DFT results

Calculations on triclinic C$_{6}$H$_{7}$IO$_{3}$ (P1, #1) with rVV10 (remark: without LO-TO splitting) yield a top zone-centre optical mode of 3099 cm⁻¹. Calculations on hexagonal Zr$_{2}$FeSi$_{3}$ (P6$_{3}$/mmc, #194) with MACE-MPA-0 (machine-learned potential) (remark: without LO-TO splitting) yield a top zone-centre optical mode of 337 cm⁻¹. With PET-OMat-S (machine-learned potential), we obtain for tetragonal Pt$_{4}$AuNi$_{5}$ (P4/mmm, #123) (remark: without LO-TO splitting) a top zone-centre optical mode of 233 cm⁻¹. With GFN1-xTB (tight binding), we obtain for hexagonal ordered Si$_{0.5}$Ge$_{0.5}$ (P-6m2, #187) (-0.75% biaxial strain in the (10-10) plane) (remark: without LO-TO splitting) a top zone-centre optical mode of 382 cm⁻¹. Measurements on Si0.5Ge0.5 (diamond-type random alloy, Fd-3m) find a highest zone-centre phonon of 490 cm⁻¹ (film, 300 K, Raman scattering).